DFT results

| Crystal | Symmetry | Theory | Remark | Calculated energy band gap [eV] | experimental value |
|---|---|---|---|---|---|
| Be3WN4 | Pmn21 | HSE06 | - | 4.11 | - |
| GaCrSbO6 | P42nm | r²SCAN+U | - | 0.84 | - |
| BaDy2NiO5 | Immm | PBE | 4f levels left out | 0.92 | - |
| ZnSiAsP | I212121 | HSE06 | - | 1.79 | - |
| Ni3Co3S8 | R-3m | r²SCAN | - | 0.00 | - |
| Rb3AsTe4 | I-43m | HSE06 | - | 1.02 | - |
| KSc(SO4)2 | C2/m | PBE0 | - | 7.25 | - |
| n = 2 Ruddlesden–Popper Sr3Ti2O7 | - | r²SCANh | - | 3.21 | band gap 3.14 eV (powder, UV-visible diffuse reflectance) |